Calculated properties

Calculations on TiMoN$_{2}$ (#164) (P$\bar{3}$m1 ordering, 62% unlike pairs) with r2SCAN (remark: doubtful: it includes the strain energy of another functional's geometry) yield a formation enthalpy of -1.14 eV atom⁻¹.

With LDA, we obtain for Ba$_{2}$BiTaO$_{6}$ (#87) (uniaxial strain ∥ [001]: +2.4%) a calculated minimum vertical band gap of 2.599 eV. Experiment gives Ba2BiTaO6 (R-3) a band gap of 3.2 eV (film, 40 nm, optical absorption).

With MS2, we obtain for a sheet of HfS2 (+0.75% biaxial strain in its plane) a lowest ω$_{opt}$(Γ) (< 0 if imaginary) of 155.4 cm⁻¹.

Calculations on rutile tin(IV) oxide (#136) (uniaxial strain ∥ [001]: +1.5%) with PBE yield a mean atomic volume of 12.7 Å³ per atom. Experiment gives unstrained SnO2 (P42/mnm) a volume of 11.92 Å³/atom (diffraction).

Calculations on indium monoantimonide-I with LDA (remark: doubtful: it includes the strain energy of another functional's geometry) yield a formation enthalpy of -0.08 eV atom⁻¹. As measured, it has a formation enthalpy of -7.44 kcal/mol, or -0.161 eV/atom (298 K).

Calculations on SnSi$_{5}$ (#156) (+1.2% [0001]/[11$\bar{2}$0] shear strain) with rSCAN yield a strain energy per atom of 0.514 meV atom⁻¹ and a τ$_{shear}$ of 0.616 GPa.

With PBE+D3(BJ), we obtain for Re$_{3}$S$_{4}$Cl (#2) ((001)-plane biaxial strain: +3%, cell clamped out of plane) a hole effective mass m$_{h}$* harmonically averaged over directions of 0.994 m0, a strain energy per atom of 14.90 meV atom⁻¹ and a mean in-plane stress (negative in compression) of 3.667 GPa.

With WC, we obtain for Al2ScInN4 (P2/m) (+0.8% uniaxial strain along [001]) a calculated minimum vertical band gap of 1.880 eV.

Calculations on Cu$_{3}$NbSe$_{2}$S$_{2}$ (#35) (biaxially strained by +1% in the (001) plane) with r2SCAN yield an electron effective mass m* of 1.09 m0.

Calculations on AlB$_{2}$N$_{3}$ (#155) with PBE yield a formation enthalpy of -0.74 eV atom⁻¹.

With r2SCAN, we obtain for a two-dimensional crystal of MoSSe (remark: doubtful) a hole effective mass m$_{h}$* harmonically averaged over directions of 0.578 m0.

Calculations on ordered In$_{0.5}$Al$_{0.5}$P$_{0.5}$As$_{0.5}$ (#25) with MACE-MPA-0 (machine-learned potential) yield a mean atomic volume of 24.8 Å³ per atom.

With HSE06@PBE, we obtain for ordered YTa$_{0.5}$Nb$_{0.5}$O$_{4}$ (#71) (P = 20 GPa) a calculated minimum vertical band gap of 4.633 eV.

Calculations on RuMoNiSi$_{6}$ (#107) (P = 4.5 GPa) with PBEsol yield a DOS within ~0.2 eV of E$_{F}$ of 0.340 states/eV per atom.

With rev-vdW-DF2, we obtain for ordered AsSbSe$_{1.5}$Te$_{1.5}$ (#8) a formation enthalpy of -0.10 eV atom⁻¹.

Calculations on hexagonal Mg2Ni (P6222) (+2.4% biaxial strain in the (11-20) plane) with EAM (force field) (remark: doubtful: it relaxed to a cell whose proportions differ from the given one's by over 8%) yield a strain energy per atom of 4.712 meV atom⁻¹ and a mean in-plane stress (negative in compression) of 1.556 GPa.

With LDA, we obtain for YPtGa (#189) a mean atomic volume of 18.6 Å³ per atom.

With PET-OMAD-S (machine-learned potential), we obtain for AuAg$_{3}$Sn$_{4}$ (#10) a lowest ω$_{opt}$(Γ) (< 0 if imaginary) of 25.56 cm⁻¹.

With PBE, we obtain for ordered In$_{0.4}$Ga$_{0.6}$P$_{0.8}$As$_{0.2}$ (#44) (biaxially strained by +0.8% in the (010) plane) a hole effective mass m$_{h}$* harmonically averaged over directions of 0.112 m0, a strain energy per atom of 1.228 meV atom⁻¹ and a mean in-plane stress (negative in compression) of 1.111 GPa.

With PBE+D3, we obtain for ordered Mg$_{0.5}$Zn$_{0.5}$Se$_{0.25}$Te$_{0.75}$ (#6) a hole effective mass m$_{h}$* harmonically averaged over directions of 0.267 m0.

With GFN1-xTB (tight binding), we obtain for Ge$_{3}$C (#160) a C$_{33}$ of 197.4 GPa, a C$_{44}$ of 38.02 GPa, a VRH Poisson's ratio of 0.360, a calculated Vickers hardness (empirical relation) of 4.367 GPa, a polycrystalline longitudinal sound velocity of 5.072 km s⁻¹ and a polycrystalline transverse sound velocity of 2.374 km s⁻¹.

Calculations on ordered Sb$_{0.5}$As$_{1.5}$Ga (#156) with PBEsol (remark: without LO-TO splitting) yield a highest phonon wavenumber at q = 0 (without LO–TO splitting) of 269 cm⁻¹.

With GLLB-SC, we obtain for Ca$_{2}$BiCl (#156) (constrained to the Ca$_{2}$SbCl lattice) a calculated energy band gap of 2.25 eV.

With PBE, we obtain for Ni3Fe (R-3m) a formation enthalpy of -0.01 eV atom⁻¹.